Calculated properties

We ran DFT (r2SCAN) on KCd$_{2}$Hg$_{2}$P$_{3}$ [R$\bar{3}$m] and found that its E$_{form}$ is -0.16 eV/atom. When bismuth diselenide [Ibam] is calculated with r2SCAN+rVV10, the D(E) averaged from about 0.4 eV below to about 0.4 eV above E$_{F}$ is 0.235 states/eV per atom. When TaCo$_{2}$ [Fd$\bar{3}$m] (moments aligned ferromagnetically) is calculated with DFT-PBEsol, the D(E) averaged from about 0.2 eV below to about 0.2 eV above E$_{F}$ is 1.410 states/eV per atom, the spin polarization near E$_{F}$ is -14.92 % and the maximum local spin moment is 0.282 Bohr magnetons. We ran DFT (r2SCAN) on MnSe [P63/mmc] (remark: not the ground state; doubtful: it relaxed to a cell whose proportions differ from the given one's by over 8%) and found that its volume is 20.6 Å³ per atom. Experiment gives MnSe (P63mc) a volume of 24.70 Å³/atom (diffraction). We ran DFT (r2SCAN) on ordered Ca$_{3}$Mo$_{0.5}$W$_{0.5}$O$_{6}$ [R$\bar{3}$] (+3% [11$\bar{2}$0] uniaxial strain) and found that its energy difference ΔE with respect to the unstrained lattice is 5.641 meV atom⁻¹ and its uniaxial stress σ (positive in tension) is 4.464 GPa. We ran hybrid DFT (HSE06) on VSeTe [P3m1] and found that its calculated energy gap is 0.00 eV. When SrNi$_{2}$GaAl [I$\bar{4}$m2] is calculated with hybrid DFT (HSE06), the D(E) averaged from about 0.2 eV below to about 0.2 eV above E$_{F}$ is 0.490 states/eV per atom. When TiPtTe4 [P2/m] is calculated with rev-vdW-DF2, the D(E) averaged from about 0.2 eV below to about 0.2 eV above E$_{F}$ is 0.646 states/eV per atom. When Sc$_{6}$Bi$_{2}$SbTe$_{3}$ [C2/m] is calculated with PET-MAD-S 1.6 (machine-learned potential), the volume is 26.1 Å³ per atom. When Mg2Pb2S2TeSe [Pm] is calculated with SOGGA11-X, the calculated smallest valence-to-conduction band gap at the same k-point is 3.727 eV and the median optical transition energy is 6.591 eV. We ran DFT-PBEsol on CuAg$_{3}$C$_{4}$N$_{4}$S$_{4}$ [P1] and found that its E$_{form}$ is 0.24 eV/atom. When Ga$_{2}$SiO$_{5}$ [Pnma] is calculated with hybrid DFT (HSE06), the calculated energy gap is 5.39 eV. We ran DFT (r2SCAN) on VMoB2 [Amm2] and found that its volume is 9.7 Å³ per atom. We ran hybrid DFT (HSE06) on zinc telluride [P6$_{4}$22] ((11$\bar{2}$0)-plane biaxial strain: -3.6%) and found that its calculated energy gap is 1.18 eV. In experiments on unstrained ZnTe (cubic, F-43m), the band gap is 2.25 eV (300 K). We ran DFT (r2SCAN) on Sc2Ti6N [Fm-3m] (-3% uniaxial strain along [001]) and found that its density is 4.300 g/cm^3, its ⟨d$_{NN}$⟩ is 2.329 Å, its shortest center-to-vertex distance in the Ti coordination polyhedron is 2.107 Å, its d$_{max}$ from Ti to its first coordination shell is 2.176 Å and its mean lateral strain ε$_{lat}$ is 1.291 %. We ran SCAN on Hf$_{3}$Sn [Pm$\bar{3}$m] and found that its R at 589 nm is 55.67 %, its refractive index at 589 nm is 2.678, its extinction coefficient at 589 nm is 3.261, its refractive index at 193 nm is 2.030 and its extinction coefficient at 193 nm is 2.632.